Task: estimate the optB86b-vdW result for spinel mercury chromium sulfide.
Answer: enthalpy of formation -0.6 eV atom⁻¹

Q: What does revPBE give for Sr(N3)2 in Fddd?
A: The enthalpy of formation is 0.0 eV atom⁻¹.
Experimentally, Sr(N3)2 (Fddd) has a formation enthalpy of 1.7 kcal/mol.

Q: What does DFT-LDA give for cubic germanium monotelluride?
A: The enthalpy of formation is -0.1 eV atom⁻¹.
Experimentally, GeTe (R3m) has a formation enthalpy of -7.8 kcal/mol (298 K).

Task: estimate the vdW-DF-cx result for NaSb in P2₁/c.
Answer: enthalpy of formation -0.3 eV atom⁻¹
Experiment gives it a formation enthalpy of -66.2 kJ/mol (at 298 K).

Q: What does DFT (PBEsol) give for L21 Pd₂HfAl?
A: The enthalpy of formation is -0.8 eV atom⁻¹.

Q: What does HSE06+D3 give for Ba₆SbB₃S₁₂ in P2₁/c?
A: The enthalpy of formation is -1.7 eV atom⁻¹.

Q: What does HSEsol give for perovskite BaZrS3 in Pnma?
A: The enthalpy of formation is -2.1 eV atom⁻¹.

Q: What does AM05 give for LaAu₂Ge₂ in I4/mmm?
A: The enthalpy of formation is -0.6 eV atom⁻¹.